| compound | symmetry | case | theory | remark | result | experimental value |
|---|---|---|---|---|---|---|
| Ga3AlAsSb2P | Pm | - | r²SCAN | - | calculated Eg^dir 0.707 eV | - |
| CsNa2BN2 | I4/mmm | - | HSE | - | calculated Eg^dir 3.793 eV | - |
| Zr3S3SeTe2 | P31m | - | rVV10 | doubtful: the gap is so narrow that the bands may be crossed or inverted | calculated Eg^dir 0.648 eV | - |
| Zn5Se4Te | I-4m2 | (100) plane strained biaxially by +1% | r2SCAN+D4 | - | calculated Eg^dir 1.482 eV | - |
| YHfTaO6 | P42nm | - | BLYP | - | calculated Eg^dir 3.587 eV | - |
| GeAsSe | Pnna | - | DD-PBE0 | - | calculated Eg^dir 2.186 eV | - |
| K3TaS2Se2 | Fmm2 | - | AM05 | - | calculated Eg^dir 2.306 eV | - |
| cubic antiperovskite Mg3NAs | - | 10 GPa | HSE | - | calculated Eg^dir 2.301 eV | - |
| Si3CO8 | C2 | - | PBEsol+U | - | calculated Eg^dir 6.083 eV | - |
| Ba3Lu4O9 | R3 | - | vdW-DF2 | - | calculated Eg^dir 3.460 eV | band gap = 5.64 eV (powder, diffuse reflectance) |
| KHgSb | P63/mmc | - | revPBE0 | doubtful | calculated Eg^dir 0.231 eV | - |
| MgZnSi2As4 | I-4 | - | HSE | - | calculated Eg^dir 1.813 eV | - |
| Fr2CdH4 | I4/mmm | at the lattice parameters of Fr2MgH4 | AM05+SOC | - | calculated Eg^dir 1.714 eV | - |
| In2PAs | P3m1 | - | HSE12 | - | calculated Eg^dir 1.098 eV | - |
| 1T-PtS2 | - | - | rev-vdW-DF2 | - | calculated Eg^dir 0.725 eV | - |
| CdGa2S4 | P-42m | - | HSE | - | calculated Eg^dir 2.878 eV; VRH shear modulus G 24.67 GPa; Hill Young's modulus EH 64.19 GPa; C11 81.30 GPa; C12 59.65 GPa; C13 35.84 GPa | CdGa2S4 (thiogallate, I-4): smallest direct gap = 3.25 eV (300 K, forbidden transition, optical) |
| CdGePSb | I212121 | at the lattice parameters of CdGePAs | LC-ωPBE | - | calculated Eg^dir 5.063 eV | - |
| LiAgAl2S4 | I-4 | - | HSEsol | - | calculated Eg^dir 4.099 eV; orientationally averaged effective hole mass (harmonic average) 1.459 m_0; VRH shear modulus G 23.74 GPa; Hill Young's modulus EH 62.98 GPa; C11 82.47 GPa; C12 46.47 GPa | - |
| Mg3Zn4Te7 | R3m | - | HSE | - | calculated Eg^dir 2.295 eV; orientationally averaged effective hole mass (harmonic average) 0.447 m_0 | - |
| InGa6P5As2 | R3m | under uniaxial strain of -1.5% in the [11-20] direction | HSE | - | calculated Eg^dir 1.227 eV; strain energy Es 2.048 meV per atom; uniaxial stress (tension positive) -2.018 GPa | - |
| Mg2Zn3SeTe4 | R3m | - | LDA | - | calculated Eg^dir 1.234 eV | - |
| CdPb3S2Se2 | Pmm2 | at the lattice parameters of MgPb3S2Se2 | HISS | - | calculated Eg^dir 0.706 eV | - |
| In4N2PAs | I-4 | (001) plane strained biaxially by +3% | HSEsol | - | calculated Eg^dir 0.220 eV; strain energy Es 12.39 meV per atom; average of the two in-plane principal stresses (tension taken as positive) 3.148 GPa | - |
| AuF | I41/amd | - | r²SCAN | - | calculated Eg^dir 0.707 eV | - |
| BeZn4S5 | I-4m2 | - | HISS | - | calculated Eg^dir 4.323 eV; orientationally averaged effective hole mass (harmonic average) 0.441 m_0; VRH shear modulus G 42.16 GPa; Hill Young's modulus EH 108.7 GPa; C11 149.7 GPa; C12 37.13 GPa | - |
| CuAgGa2Br8 | C2 | - | B3PW91 | - | calculated Eg^dir 3.729 eV | - |
| BaZrN2 | P4/nmm | - | r2SCAN+rVV10 | - | calculated Eg^dir 1.446 eV | smallest direct gap = 1.99 eV (298 K, diffuse reflectance) |
| GeS2 | P3121 | (0001) plane strained biaxially by +0.75% | HSE | - | calculated Eg^dir 3.051 eV; strain energy Es 0.489 meV per atom; average of the two in-plane principal stresses (tension taken as positive) 0.433 GPa | - |
| CdHgZn6Se8 | P3m1 | - | HSE | - | calculated Eg^dir 1.250 eV | - |
| In3GaS4Te2 | Cm | - | HISS | - | calculated Eg^dir 0.831 eV | - |
| CsNaCdSe2 | I-4m2 | at the lattice parameters of CsNaCdS2 | DSH | - | calculated Eg^dir 2.888 eV | - |
| Cu3AgCl4 | I-42m | (001) plane strained biaxially by -1.6% | TASK | - | calculated Eg^dir 1.527 eV | - |